PET-OMAD-S+D3(BJ) (machine-learned potential) predicts that trigonal InSbSSe2 [P3m1] has a volume of 23 Å³/atom.
PET-OMat-S (machine-learned potential) gives tetragonal Ti2NbSi2 [P4/mbm] (uniaxially strained by -1.5% along [110]) a volume of 15 Å³/atom.
r2SCAN gives trigonal Ga3N2P [P31m] a volume of 14 Å³/atom.
PET-OMat-S (machine-learned potential) gives GaAlP2 [C2/m] (at 1 GPa) a volume of 21 Å³/atom.
Hartree-Fock gives Li6YLuAs4 [C2/m] a volume of 19 Å³/atom.
SevenNet-0+D3(BJ) (machine-learned potential) predicts that laitakarite (Bi4Se3) [R-3m] (+3% (0001) biaxial strain) has a volume of 30 Å³/atom. Measurements on unstrained Bi4Se3 (R-3m) find a volume of 30.08 Å³/atom (diffraction).
LDA predicts that delta-Sb2Te has a volume of 31 Å³/atom.
PBEsol predicts that monoclinic ZrTiV4Mo6 [C2/m] has a volume of 15 Å³/atom.
MS1 gives AlB2-type zirconium diboride a volume of 10 Å³/atom. When it is measured, the volume is 10.18 Å³/atom (diffraction).
rVV10 predicts that monoclinic BiSbSe2Te [Cm] has a volume of 31 Å³/atom.
PET-OMAD-S+D3(BJ) (machine-learned potential) gives triclinic Bi3SbS4Br4 [P1] a volume of 25 Å³/atom.
PBEsol predicts that tetragonal La2TiNbGe2 [P-4m2] has a volume of 23 Å³/atom.
PBEsol predicts that tetragonal LaPdSi [I4_1md] (uniaxially strained by +1.5% along [110]) has a volume of 22 Å³/atom.
PBEsol gives monoclinic Hf4Al2Si3Ge [Cm] a volume of 17 Å³/atom.
r2SCAN predicts that tetragonal AgCuIn2Te4 [I-42m] (+1% (001) biaxial strain) has a volume of 32 Å³/atom.
PBEsol gives tetragonal Al5As2Sb3 [I-4m2] (+1% (001) biaxial strain) a volume of 27 Å³/atom.
PET-OMat-S (machine-learned potential) gives ilmenite cadmium metastannate [R-3] a volume of 14 Å³/atom.
SevenNet-l3i5 (machine-learned potential) gives hexagonal CaNi3Al2 [P6/mmm] a volume of 15 Å³/atom.
PBEsol gives orthorhombic Hf2N2S [Immm] (uniaxially strained by -3.6% along [010]) a volume of 16 Å³/atom.
r2SCAN+rVV10 gives tetragonal WZnAl2 [I-4m2] a volume of 14 Å³/atom.
optPBE-vdW gives tetragonal BeGeSb2 [I-42d] a volume of 26 Å³/atom.
PBEsol gives orthorhombic La3AsS2 [Immm] a volume of 26 Å³/atom.
rVV10 gives molybdenum trioxide-II [P2_1/m] a volume of 13 Å³/atom. Measurements on MoO3 (Pnma) find a volume of 12.69 Å³/atom (diffraction).
PBEsol gives tetragonal YPd6Ga [P4/mmm] a volume of 16 Å³/atom.